Computed values

MgSc2CSb (P4/mmm) / BEEF-vdW / computed electronic band gap: 0.00 eV
ordered SnSe0.25Te0.75 (R-3m) / HSE06 hybrid DFT / computed electronic band gap: 0.00 eV
Pb3SnO6 (R-3) / AM05 / computed electronic band gap: 0.84 eV
MgZrNi4 (F-43m) / HSE06 hybrid DFT / computed electronic band gap: 0.00 eV
Al3PSb2 (P3m1), [0001] axis strained uniaxially by -1.6% / r2SCAN meta-GGA / computed electronic band gap: 0.66 eV
Mo4Se5STe2 (P1) / DD-r2SCANH / computed electronic band gap: 1.16 eV
stannite Cu2CdSnSe4 (I-42m), +4.5% uniaxial strain along [001] / HSE06 hybrid DFT / computed electronic band gap: 0.68 eV [experimental value: unstrained Cu2CdSnSe4 (stannite, I-42m): band gap = 0.94 eV (direct)]
Rh2Ni2AsP (P4mm) / GGA-PBEsol / computed electronic band gap: 0.00 eV
InAlTe3 (P21/m), shear strain of +2.4% between the [010] and [001] directions / HSE06+D3 / computed electronic band gap: 1.12 eV
Ti3Si4C7 (R3m) / DD-r2SCANH / computed electronic band gap: 1.47 eV
Zn3V2O8 (P-1) / HISS / computed electronic band gap: 5.01 eV [experimental value: Zn3V2O8 (Cmce): band gap = 2.96 eV (powder, UV-vis absorption edge with integrating sphere)]
YSc2InN4 (I4/mmm), +1% uniaxial strain along [110] / evGW0@r2SCAN / computed electronic band gap: 1.74 eV
HfSi3C4 (P-4m2), on the lattice of TiSi3C4 / evGW@r2SCAN / computed electronic band gap: 1.26 eV
Ba3In2O6 (I4/mmm) / M08-SO / computed electronic band gap: 4.41 eV [experimental value: band gap = 2.8 eV (tetragonal, powder)]
Ca2CdSeO6 (R3), constrained to the Ca2CdTeO6 lattice / GGA-PBEsol / computed electronic band gap: 1.17 eV
Ga3GeCN3 (Pm), at a pressure of 1.5 GPa / HSE12 / computed electronic band gap: 3.70 eV